Calculated properties

Crystal; Space group; Case; measured; Functional; Result
La2CuAu; Amm2; -; -; BEEF-vdW; theoretical band gap 0.00 eV
MnRh2Al; Fm-3m; -; -; optB88-vdW; net magnetic moment 1.02 μB/atom
BaSrAuAs; F-43m; -; -; PBEsol+D3(BJ); theoretical smallest direct gap 0.704 eV
Cs2Rb2AuIBr2; Cmmm; -; -; PET-MAD-S 1.6+D3(BJ) (machine-learned potential); formation energy -1.61 eV/atom
Ca4Cu4Sb3As; I4mm; -; -; GGA-PBEsol; "longitudinal speed of sound in a polycrystal 4.365 km/s; transverse speed of sound in a polycrystal 2.492 km/s; elastic Debye temperature 297.2 K"
CaC2-type barium peroxide; -; -3% uniaxial deformation along [100]; unstrained BaO2 (I4/mmm): volume = 16.52 Å³/atom (diffraction); GGA-PBEsol; volume 15.8 Å³/atom
CaGa2S3Se; P1; -; -; SevenNet-l3i5 (machine-learned potential); volume 25.2 Å³/atom
WMoPtNi; Pmmm; -; -; GGA-PBEsol; volume 14.0 Å³/atom
Sc2InGaN4; Amm2; -1.2% uniaxial deformation along [100]; -; HSE; theoretical smallest direct gap 3.130 eV
Fr2Se3; Cmc2_1; -; -; PET-MAD-S 1.6+D3(BJ) (machine-learned potential); "shear modulus (Hill average) 5.51 GPa; Young's modulus (Hill average) 14.09 GPa; Poisson's ratio (Hill average) 0.277; longitudinal speed of sound in a polycrystal 1.759 km/s; transverse speed of sound in a polycrystal 0.977 km/s; elastic Debye temperature 95.31 K"
Sc3SnO; Pm-3m; -; -; r²SCAN; "density 5.103 g/cm³; mean distance to the nearest neighbour 2.406 Å; lattice constant a 4.443 Å; mean distance from the Sc site to its 2 nearest neighbours 2.222 Å"
Sc3In2AgSe8; R3m; -; -; HSE; theoretical band gap 0.80 eV